compound, symmetry, case, method, EA [eV], measured
Hg2ZnSTe2, "P3m1, trigonal", "(11-20) face, 6.5 Å thick layer", HSEsol, 4.1, -
Rb2CdF2Cl2, "I4/mmm, tetragonal", "(100) face, 11.4 Å thick layer", HISS, 1.7, -
Al5P4Sb, I-4, "(100) surface, 13.3 Å film", HSE06, 4.2, -
ordered Mg0.5Zn0.5S0.5Se0.5, "R3m, rhombohedral", "(11-20) face, 8.0 Å thick layer", vdW-DF-cx, 3.3, -
BaMgSi, Pnma, "(010) surface, 11.9 Å film", LDA, 3.1, -
SrMoO4, Cmcm, "(100) surface, 3.8 Å film", HSE06, 2.3, -
K2Pb2Ge2O7, "P-3, trigonal", "(10-10) face, 10.0 Å thick layer", r2SCAN+rVV10, 2.2, -
GaSe2, P-1, "sheet, 4 layers", r2SCAN+D3(BJ), 4.1, -
ordered In0.5GaAl0.5O3, "C2/c, monoclinic", "(100) face, 9.3 Å thick layer", HSE06, 4.0, -
AgHgSI, "P2_12_12_1, orthorhombic", "(010) face, 3.8 Å thick layer", TASK, 2.8, -
La2Hf2O5Se2, "I4/mmm, tetragonal", "(101) face, 4.0 Å thick layer", N12, 2.5, -
Tl2HfSe3, "P2_1/m, monoclinic", "ultrathin sheet, 2 monolayers", vdW-DF3-opt2, 3.4, -
KNa2P, "Fm-3m, cubic", "(110) face, 10.1 Å thick layer", LDA, 2.0, -
strontium titanium oxide, "R-3, rhombohedral", "(10-11) face, 4.4 Å thick layer", r2SCAN+D3(BJ), 1.0, "SrTiO3 (perovskite, Pm-3m): electron affinity 4.1 eV (single crystal)"
ScInZnSe3, "P2_1/m, monoclinic", "(001) face, 9.7 Å thick layer", r2SCAN, 3.7, -
ordered Hg0.5Zn0.5O, "R-3m, rhombohedral", "(11-20) face, 9.6 Å thick layer", HSE06, 3.8, -